| formula | space group | system | theory | remark | cell volume per atom [Å³ per atom] | experiment |
|---|---|---|---|---|---|---|
| tetragonal Mg3Ru2Ag | P4/mmm, No. 123 | - | DFT (PBEsol) | - | 16 | - |
| tetragonal Mg4TaO5 | I4/m, No. 87 | - | PET-OMat-S (machine-learned potential) | - | 10 | - |
| Ca2MgPAs | Cmc21 | - | DFT-LDA | - | 23 | - |
| rhombohedral RuPt2Al4 | R-3m, No. 166 | uniaxial [0001] strain of +1% | HSE12s+SOC | - | 15 | - |
| orthorhombic BaO2 (barium peroxide) | Cmcm, No. 63 | uniaxial [010] strain of -3.6% | GAM | - | 21 | unstrained BaO2 (I4/mmm): volume = 16.33 Å³/atom (diffraction) |
| HfTeSe | C2/m | at 6 GPa | r²SCAN+D3(BJ) | - | 25 | - |
| D019 yttrium trialuminide | P63/mmc, No. 194 | - | r²SCAN+SOC | - | 20 | - |
| rock-salt indium monoselenide | - | +1.5% equibiaxial strain in (001) | vdW-DF3-opt2 | doubtful: the k-mesh, or the interpolation on it, may be too coarse | 26 | - |
| orthorhombic PdNi2 | Fmmm, No. 69 | - | EAM (force field) | - | 12 | - |
| Zn2InGa | P4/mmm | - | DFT (r2SCAN) | - | 18 | - |
| cubic NaMgIrH6 | F-43m, No. 216 | - | MACE-MPA-0 (machine-learned potential) | - | 9 | - |
| orthorhombic Pd4SiGe | Imma, No. 74 | - | vdW-DF3-opt2 | - | 15 | - |
| Hf2ZrSnSe6S2 | C2 | - | r²SCAN+rVV10 | - | 25 | - |
| Ag2HgSnSTe3 | Cm | at 4 GPa | CAM-B3LYP+SOC | - | 29 | - |
| B4P2AsSb | P-4m2 | - | PET-OMAD-S (machine-learned potential) | - | 13 | - |
| monoclinic ScGaN2 | P2/m, No. 10 | -2.4% equibiaxial strain in (100) | DFT (PBEsol) | - | 10 | - |